Simulation summary

HSEsol run on NbP [I4₁md], (110) facet, thickness t = 3.5 Å finished: calculated Eg = 0.00 eV; vs experiment: bulk NbP (I41md): band gap 0 eV (a metal, no gap)
LDA run on InPb, film, in (010) orientation,, film thickness ~10 Å, {110}-oriented with respect to the parent cubic axes finished: work function Φ = 4.10 eV
LDA run on 4H-CdI₂ [P6₃mc], two-dimensional structure, 1-layer slab finished: formation energy from the elements = -0.85 eV atom⁻¹
PBE+D3(BJ) run on In₅GaSe₆ [Cm] finished: average volume per atom = 28.5 Å3/atom
PBE run on B20 MnSi [P2₁3], (001) facet, thickness t = 9.0 Å finished: γ_surf = 2.04 J m⁻²
optB88-vdW run on SnSi₂Ge₃ [P3m1], Ga on the Sn site (Ga_Sn), site fraction 1/4 (remark: doubtful: it includes the strain energy of another functional's geometry) finished: substitutional energy = -0.24 eV
PBEsol run on fluorite-type Al₂Cu, (110) facet, thickness t = 8.1 Å finished: work function Φ = 4.59 eV
rVV10 run on 2H-WSe₂, P on the Se site (P_Se), site fraction 1/16 finished: cell parameter a = 3.357 Å, c-axis length = 13.02 Å, mean distance between the dopant and its 3 nearest neighbours = 2.432 Å, volume change per atom = -0.993 %
RPBE run on TaNbTe₈ [P422], (100) facet, thickness t = 19.9 Å (remark: doubtful: it includes the strain energy of another functional's geometry) finished: γ_surf = 0.04 J m⁻²
SevenNet-l3i5 (machine-learned potential) run on CoAl₂ [P-3m1] finished: elastic stiffness coefficient c44 = 26.45 GPa, isotropic Poisson ratio (VRH) = 0.393
HSE06+D3(BJ) run on B₆P [R-3m], S on the P site (S_P), site fraction 1/4 (remark: doubtful: the run may have ended in a false, metastable or unconverged electronic or spin state) finished: calculated largest eigenvalue gap in the neighborhood of the Fermi level = 1.535 eV, calculated HOMO-LUMO gap = 0.000 eV, cell spin magnetic moment = 0.250 μB, maximum local spin moment = 0.087 μB; vs experiment: undoped B6P (rhombohedral, R-3m): band gap 3.4 eV (298 K, indirect)
PBE run on In₂AlP₂Sb [Imm2], (010) facet, thickness t = 4.3 Å finished: γ_surf = 0.43 J m⁻²
PBEsol run on BaSr [Cmmm], (010) facet, thickness t = 6.7 Å finished: density of states N(E) averaged over approximately EF ± 0.2 eV = 1.387 states/eV per atom
PBE run on spinel CdGa₂O₄ [Fd-3m] finished: cell parameter a = 8.753 Å; vs experiment: a = 8.59 Å (spinel)
MACE-MPA-0+D3(BJ) (machine-learned potential) run on ZnTiAs₂S₈ [C2] finished: lowest q = 0 optical phonon frequency ν_opt (minus sign if imaginary) = 47.94 cm-1
PBEsol run on ZrCr₃Al₂C₂ [P3m1], Mn on the Cr site (Mn_Cr) (site 1 of 3), site fraction 1/12 finished: substitutional energy = 0.06 eV